Within SevenNet-l3i5 (machine-learned potential), VTaNbC3 (space group I4mm) is found to have a C44 of 111.0 GPa, a Poisson's ratio (Voigt–Reuss–Hill average) of 0.291, a longitudinal acoustic velocity (polycrystalline average) of 7.747 km s⁻¹, a transverse sound velocity v_t of the polycrystalline aggregate of 4.206 km s⁻¹ and an elastic Debye temperature θ_D of 633.4 K.
Within DFT-PBEsol, hexagonal In2AuAgO4 (space group P-6m2, No. 187) is found to have an atomic volume of 14.6 Å3/atom.
Within DFT (LDA), hexagonal TaBiP2Cl2 (space group P-6m2, No. 187) is found to have an E_f of -0.06 eV/atom.
Within DFT-PBE, tetragonal GaAlCu2S4 (space group I-4, No. 82) (remark: doubtful) is found to have a static dielectric constant of 9.9.
Within DFT (LDA), monoclinic InYSc4N6 (space group Pm, No. 6) is found to have an orientationally averaged effective hole mass (harmonic average) of 0.392 m_e.
monoclinic Pd3NiGe4 (space group Pm, No. 6) was studied in DFT-PBEsol, where its shortest center-to-vertex distance in the Pd coordination polyhedron equals 2.419 angstrom and its longest center-to-vertex distance in the Pd coordination polyhedron equals 2.933 angstrom.
Within DFT (r2SCAN), rhombohedral AlCo4Ge3 (space group R3, No. 146) is found to have a DOS within ~0.2 eV of E_F of 0.345 states/eV per atom, an electron spin polarization in an energy window around E_F of 2.22 % and a largest local spin magnetic moment μ_spin of 0.860 μ_B.
Within DFT (r2SCAN), tetragonal barium peroxide (-1.5% uniaxial strain along [110]) is found to have an orientationally averaged effective hole mass (harmonic average) of 2.882 m_e, a ΔE vs. the undeformed cell of 1.669 meV atom⁻¹ and a σ_uniaxial (tensile > 0) of -2.203 GPa.
CdSnSe2 (space group P-4m2) was studied in DFT-PBEsol (remark: doubtful: the cell is unstable against strain in DFT), where its C11 equals 48.68 GPa, its C12 equals 32.86 GPa, its C13 equals 40.65 GPa, its C33 equals 53.76 GPa and its C44 equals -57.29 GPa.
Within PET-OMat-S (machine-learned potential), monoclinic VTi3O6 (space group Pm, No. 6) (-1% uniaxial strain along [010]) (remark: doubtful: it relaxed to a cell whose proportions differ from the given one's by over 8%) is found to have an atomic volume of 11.4 Å3/atom.
Within WC, Mg3WO6 (space group R-3) (remark: doubtful: it includes the strain energy of another functional's geometry) is found to have an E_f of -2.57 eV/atom.
trigonal mercury sulfide (HgS) (space group P3_121, No. 152) was studied in DFT-PBE, where its atomic volume equals 22.2 Å3/atom. In experiments on it, the volume is 23.55 Å³/atom (diffraction).
Within SevenNet-0 (machine-learned potential), InSi2TaO8 (space group I-4m2) is found to have a C44 of 66.65 GPa, a Poisson's ratio (Voigt–Reuss–Hill average) of 0.331, a longitudinal acoustic velocity (polycrystalline average) of 7.308 km s⁻¹, a transverse sound velocity v_t of the polycrystalline aggregate of 3.674 km s⁻¹ and an elastic Debye temperature θ_D of 552.5 K.
orthorhombic VAsCl (space group Amm2, No. 38) was studied in PBE+D3(BJ), where its DOS within ~0.4 eV of E_F equals 0.721 states/eV per atom and its largest local spin magnetic moment μ_spin equals 1.296 μ_B.
Within DFT-PBEsol, hexagonal Ge3C2Si (space group P6_3/mmc, No. 194) is found to have an atomic volume of 12.7 Å3/atom.
triclinic NiV2Na3O6 (space group P-1, No. 2) was studied in DFT (r2SCAN), where its largest local spin magnetic moment μ_spin equals 1.650 μ_B.
Within rigid-ion Morse (force field), ZrSiO4 (space group R-3m) is found to have an atomic volume of 9.7 Å3/atom. Measurements on ZrSiO4 (I41/amd) find a volume of 10.94 Å³/atom (diffraction).
monoclinic Ge8Si7C (space group Cm, No. 8) (-2.4% uniaxial strain along [001]) was studied in PBE+D3, where its DOS within ~0.4 eV of E_F equals 0.082 states/eV per atom.
zinc-blende boron nitride (-1.5% biaxial strain in the (111) plane) was studied in DFT-PBE, where its atomic volume equals 5.8 Å3/atom. Measurements on unstrained BN (F-43m) find a volume of 5.91 Å³/atom (diffraction).
Within SCAN, tetragonal Co4Ni3 (space group I4/mmm, No. 139) is found to have a DOS within ~0.2 eV of E_F of 0.782 states/eV per atom, an electron spin polarization in an energy window around E_F of -62.45 % and a largest local spin magnetic moment μ_spin of 1.901 μ_B.
Within DFT-PBEsol, tetragonal WSiAs (space group P4/nmm, No. 129) is found to have a lowest zone-centre optic mode frequency (negative when imaginary) of 115.1 cm⁻¹.
rhombohedral Al2Cu3Ag3 (space group R-3m, No. 166) was studied in DFT-PBE, where its atomic volume equals 15.0 Å3/atom.
Mg2TiGeO6 (space group R3) was studied in GW (G0W0 from PBEsol), where its calculated electronic band gap equals 5.58 eV.
orthorhombic MoW (space group Cmmm, No. 65) (+1.5% biaxial strain in the (010) plane) was studied in DFT (LDA), where its atomic volume equals 15.6 Å3/atom.